DFT results

Task: estimate the HSE06 result for URb₄O₅ (I4, no. 79).
Answer: calculated minimum direct band gap 4.05 eV

Task: estimate the HSE06+D3 result for Y₂GeI₂ (R3̄m, no. 166).
Answer: calculated minimum direct band gap 0.96 eV, density ρ 5.42 g/cc and energy above the convex hull of competing phases -49 meV/atom

Task: estimate the HSE06 result for kesterite ZnCu₂GeSe₄.
Answer: calculated minimum direct band gap 1.09 eV
Experimentally, it has a band gap of 1.38 eV (powder, diffuse reflectance).

Q: What does r2SCAN give for Ga₂CaTe₄ (I422, no. 97)?
A: The calculated minimum direct band gap is 0.75 eV.

Q: What does HSE06 give for LuBF₆ (Pnma, no. 62)?
A: The calculated minimum direct band gap is 9.78 eV.

Task: estimate the r²SCAN+rVV10 result for Ba3WO5Cl2 (Amm2).
Answer: calculated minimum direct band gap 3.96 eV

Task: estimate the HSE06 result for GaFeCu₂S₄ (I4̄, no. 82).
Answer: calculated minimum direct band gap 1.57 eV

Task: estimate the HSE06 result for Sn₂TlI₅ (I4/mcm, no. 140).
Answer: calculated minimum direct band gap 2.05 eV

Task: estimate the HSE06 result for CdSiO₃ (R3̄, no. 148).
Answer: calculated minimum direct band gap 4.31 eV
Experiment gives CdSiO3 (P21/c) a band gap of 5.1 eV (powder, 10 K, synchrotron UV-VUV luminescence excitation edge).

Task: estimate the HSE06 result for LiSbS2 (Fdd2).
Answer: calculated minimum direct band gap 0.95 eV

Q: What does HSE06 give for ordered Ag₂Se₀.₅S₀.₅ (Amm2, no. 38)?
A: The calculated minimum direct band gap is 1.65 eV, the density ρ is 6.40 g/cc and the energy above the convex hull of competing phases is 7 meV/atom.
Experiment gives Ag2Se0.5S0.5 (aguilarite, P21/c) a density of 7.6 g/cm³.

Q: What does HSE06 give for LuAgS₂ (P3m1, no. 156)?
A: The calculated minimum direct band gap is 3.20 eV.

Task: estimate the HSE06 result for LiPaO3 (R3c).
Answer: calculated minimum direct band gap 5.27 eV

Task: estimate the r2SCAN result for AlBa₂KTe₄ (I4̄2m, no. 121).
Answer: calculated minimum direct band gap 2.11 eV

Task: estimate the r2SCAN result for NaSbF₄ (P2/c, no. 13).
Answer: calculated minimum direct band gap 4.27 eV

Task: estimate the HSE06+D3 result for Cs2AgBiCl6 double perovskite (Fm-3m).
Answer: calculated minimum direct band gap 3.88 eV, density ρ 4.30 g/cc and energy above the convex hull of competing phases -15 meV/atom